Simulation summary

With DFT (PBE), we obtain for a neutral missing scandium atom (site 2 of 3) in Sc5N4P [R-3m, #166] (30-atom cell, from the pure elements) an E_f of 5.87 eV.

With PBE0@PBE, we obtain for the (100) surface of In2Al3As5 [Imm2] (6.2 Å film) an electron affinity of 4.38 eV.

Calculations on a neutral Pt vacancy in a sheet of SnPtSe4 (under -2% of biaxial strain in its plane, 36-atom cell, from the pure elements) with DFT-LDA (remark: doubtful: it includes the strain energy of another functional's geometry) yield an E_f of 4.04 eV.

Calculations on PtNi3 [Cmmm, #65] with DFT (PBEsol) yield a density of states within about 0.4 eV of the Fermi energy of 1.475 states/eV per atom, a spin polarization near EF of -55.56 % and a largest local magnetic moment (spin contribution) of 0.799 μ_B.

With PET-OMat-S (machine-learned potential), we obtain for the L12 Fe3Ga (111) surface (4.2 Å film) a surface energy σ of 1.78 J/m².

With r2SCAN meta-GGA, we obtain for a neutral missing mercury atom in HgZnS2 [P3m1, #156] (36-atom cell, from the pure elements) an E_f of 2.33 eV.

Calculations on N substituting for O in PbSb2O6-type CaSb2O6 [P-31m] (2.08% N) with r2SCAN meta-GGA yield a unit-cell parameter a of 5.263 angstrom, a cell length c of 5.034 angstrom, a ⟨dNN⟩ (dopant site, 2-fold coordination) of 2.068 angstrom and a change in average atomic volume of 0.279 %.

With revPBE, we obtain for CoNiSi4 [R-3m] a density of states within about 0.2 eV of the Fermi energy of 0.171 states/eV per atom.

With DFT (PBEsol), we obtain for the γ-nickel (001) surface (6.9 Å film) an average nearest-neighbour interatomic distance of 2.406 angstrom, a slab thickness d between the centres of the outermost atoms of 5.100 angstrom and a shortest interatomic contact of 2.406 angstrom.

Calculations on the In2PSb (11-20) surface [R-3m, #166] (7.9 Å film) with RPBE+D3 yield a workfunction of 4.27 eV.

With SevenNet-0 (machine-learned potential), we obtain for Na2MgC2O6 [R-3, #148] a cell volume per atom of 10.9 Å^3/atom. As measured, it has a volume of 10.52 Å³/atom (diffraction).

Calculations on a sheet of In2SeS [P3m1] (3 layers) with DFT-LDA (remark: doubtful) yield an electron affinity of 5.26 eV.

With HSE06 hybrid DFT, we obtain for K2ReICl5 [I4mm, #107] a calculated band gap Eg of 2.72 eV.

With DFT-LDA, we obtain for the (100) surface of WMoSi4 [C2/m] (11.7 Å film) a surface energy σ of 2.76 J/m².

Calculations on Pb4SnSe4Te [R3m] with DFT (PBEsol) yield a unit-cell parameter a of 4.337 angstrom, a cell length c of 53.09 angstrom, a calculated density of 8.013 g cm⁻³, an average nearest-neighbour interatomic distance of 3.041 angstrom and a shortest interatomic contact of 2.978 angstrom.

With MACE-MPA-0 (machine-learned potential), we obtain for In3GaAl4O12 [R3] a K0 of 179 GPa.